{"formula": "monoclinic ScTaP2Cl2", "sg": "P2/m", "case": "at 4 GPa", "xc": "r²SCAN+SOC", "density of states N(E) averaged over approximately EF ± 0.2 eV [states/eV per atom]": 0.379}
{"formula": "orthorhombic RhPtO4", "sg": "Cmmm", "xc": "PBEsol", "density of states N(E) averaged over approximately EF ± 0.2 eV [states/eV per atom]": 0.653}
{"formula": "L11 PdPt", "case": "+4.5% shear strain between [11-20] and [0001]", "xc": "LDA", "density of states N(E) averaged over approximately EF ± 0.2 eV [states/eV per atom]": 1.760, "average Fermi velocity [10⁵ m/s]": 3.620, "strain-induced change in total energy [meV per atom]": 5.128, "shearing stress [GPa]": 2.583}
{"formula": "ε-Fe", "xc": "PBE", "density of states N(E) averaged over approximately EF ± 0.2 eV [states/eV per atom]": 1.183, "average Fermi velocity [10⁵ m/s]": 3.720}
{"formula": "hexagonal MnSe", "sg": "P6_3/mmc", "xc": "AM05", "remark": "not the ground state", "density of states N(E) averaged over approximately EF ± 0.2 eV [states/eV per atom]": 0.726, "average Fermi velocity [10⁵ m/s]": 3.454, "spin polarization near the Fermi level [%]": -4.14, "maximum spin magnetic moment on a single atom [μB]": 3.867}
{"formula": "AlSb", "sg": "P4/mmm", "xc": "PBEsol", "remark": "doubtful", "density of states N(E) averaged over approximately EF ± 0.2 eV [states/eV per atom]": 0.487, "average Fermi velocity [10⁵ m/s]": 9.333}
{"formula": "orthorhombic W2Mo", "sg": "Cmme", "xc": "r²SCAN", "density of states N(E) averaged over approximately EF ± 0.2 eV [states/eV per atom]": 0.464}
{"formula": "A15 Mo3Ga", "sg": "Pm-3n", "case": "+2% biaxial strain in the (001) plane", "xc": "SCAN", "density of states N(E) averaged over approximately EF ± 0.2 eV [states/eV per atom]": 0.474}
{"formula": "cubic LiRuIn2", "sg": "Fm-3m", "xc": "PBEsol", "density of states N(E) averaged over approximately EF ± 0.2 eV [states/eV per atom]": 0.491, "average Fermi velocity [10⁵ m/s]": 6.479, "free-carrier plasma energy averaged over all directions [eV]": 6.016, "direction-averaged ρλ [10⁻¹⁶ Ω m²]": 9.734}
{"formula": "rhombohedral Pb3Si5", "sg": "R3m", "xc": "r²SCAN", "density of states N(E) averaged over approximately EF ± 0.2 eV [states/eV per atom]": 0.074}
{"formula": "CsCu4As3", "sg": "P4/mmm", "xc": "r²SCAN", "density of states N(E) averaged over approximately EF ± 0.2 eV [states/eV per atom]": 0.479}
{"formula": "tetragonal La2Co2O3Se2", "sg": "I4/mmm", "case": "spins ferromagnetic", "measured": "La2Co2O3Se2 (I4/mmm): ordered moment 3.53 μB (for Co, neutron powder diffraction)", "xc": "LDA", "density of states N(E) averaged over approximately EF ± 0.2 eV [states/eV per atom]": 0.734, "spin polarization near the Fermi level [%]": -18.95, "maximum spin magnetic moment on a single atom [μB]": 1.943}